Computed values

Within DFT (r2SCAN), CoNiAl₂ (space group P4/mmm, #123) (under 8 GPa) is found to have a volume of 11 Å³/atom.

Mg₅S₄Se (space group R3m, #160) was studied in DFT-PBE, where its hole effective mass (harmonic mean over directions) equals 0.718 mₑ.

In2Ga2SSe3 (space group P3m1) was studied in PET-OMat-S+D3(BJ) (machine-learned potential), where its formation energy per atom equals -0.5 eV atom⁻¹.

Sn₂GeSiO₈ (space group Cmmm, #65) (+1.2% [001] uniaxial strain) was studied in DFT-PBEsol, where its largest Ge–ligand distance in the first coordination shell equals 1.977 Å and its ⟨ε_⊥⟩ equals -0.401 %.

YSc₂In₂N₅ (space group Cm, #8) ((001)-plane biaxial strain: +2%) was studied in SevenNet-0 (machine-learned potential), where its volume equals 13 Å³/atom.

In experiments on unstrained LaAlO3 (Pm-3m), the volume is 11.11 Å³/atom (diffraction). cubic perovskite lanthanum aluminum oxide ((111)-plane biaxial strain: +4.5%) was studied in PET-MAD-S 1.6 (machine-learned potential), where its volume equals 12 Å³/atom.

A sheet of BiSBr (+1.5% biaxial strain in its plane) was studied in DFT (r2SCAN), where its conduction-band effective mass equals 0.14 mₑ.

Be4Zn4S7Se (space group P3m1) was studied in DFT-PBE, where its formation energy per atom equals -0.9 eV atom⁻¹.

When Ti (P63/mmc) is measured, the volume is 17.66 Å³/atom (diffraction). Within MACE-MPA-0 (machine-learned potential), alpha-titanium (space group P6₃/mmc, #194) is found to have a volume of 17 Å³/atom.

Within PBEsol+D3(BJ), KMgP (space group P4/nmm, #129) is found to have a lowest optical phonon frequency at Γ (imaginary shown as negative) of 117.3 cm^-1.

InAlAsSb (space group Pmm2, #25) was studied in PBE+D4, where its B_0 equals 54 GPa.

In experiments on SiO2 (P42/mnm), the optical gap is 8.75 eV (single crystal, 290 K, optical absorption threshold). Within hybrid DFT (HSE06), α-quartz silicon(IV) oxide (space group P3₂21, #154) is found to have a calculated minimum direct energy gap of 7.801 eV.

Within DFT (r2SCAN), a 2D slab of Hf₂SSe₃ is found to have a mean distance to the closest neighbouring atom of 2.602 Å, an out-of-plane distance between the outermost atoms of 3.141 Å, a unit-cell parameter a of 6.466 Å, a cell parameter along the b axis of 7.468 Å and an average of the 6 shortest interatomic distances from the Hf site of 2.638 Å.

HfNb₂N₃ (space group I4/mmm, #139) (+1% [001] uniaxial strain) was studied in PET-MAD-S 1.6 (machine-learned potential), where its strain energy per atom equals 1.169 meV per atom and its uniaxial stress (+ tensile, − compressive) equals 3.389 GPa.

In₂GaAl₃N₆ (space group Cm, #8) was studied in PBE+D3(BJ), where its calculated electronic band gap equals 1.6 eV.

Within SevenNet-0 (machine-learned potential), YScN₂ (space group C2/m, #12) is found to have a lowest optical phonon frequency at Γ (imaginary shown as negative) of 143.3 cm^-1.